DFT results

Zn2Au2Pd [No. 166] by PET-OMat-S (machine-learned potential) => average volume per atom 16.0 A^3/atom
SrSn2Te3 [P-3m1] by DFT (r2SCAN) => average volume per atom 34.5 A^3/atom
Sc2YGdO6 [No. 31] by SevenNet-l3i5+D3(BJ) (machine-learned potential) => average volume per atom 12.4 A^3/atom
Mg3Pd2In [P4/mmm] by DFT (PBEsol) => average volume per atom 17.7 A^3/atom
TiLaGe [No. 129] by DFT (PBEsol) => average volume per atom 22.3 A^3/atom
AlIr2Mg2 [No. 71] by DFT (r2SCAN) => average volume per atom 16.8 A^3/atom
InCoRhSc [No. 216] by SevenNet-0 (machine-learned potential) => average volume per atom 16.1 A^3/atom
IrCr5 [No. 123] by SevenNet-l3i5 (machine-learned potential) => average volume per atom 12.3 A^3/atom
Zr3Re8Al [P3m1] by DFT (PBEsol) => average volume per atom 16.7 A^3/atom
Al4Mo2NbTi3 [No. 1] by DFT (PBEsol) => average volume per atom 15.7 A^3/atom
Zn5MgCd2Te8 [No. 8] by DFT (PBEsol) => average volume per atom 30.1 A^3/atom
CdZnCu2Pt4Sc8 [No. 10] by r2SCAN+SOC => average volume per atom 17.9 A^3/atom
ytterbium(II) bromide (YbBr2) [No. 60] by DFT (PBEsol) => average volume per atom 31.4 A^3/atom; vs lab value: YbBr2 (Pnnm): volume 33.46 Å³/atom (diffraction)
Os2Mn2V3Ta [No. 107] by MACE-MPA-0 (machine-learned potential) => average volume per atom 13.5 A^3/atom
Pd3Co3V4 [No. 6] by DFT (PBEsol) => average volume per atom 12.5 A^3/atom
ZnMg3C4N8 [No. 166] by vdW-DF2 => average volume per atom 11.4 A^3/atom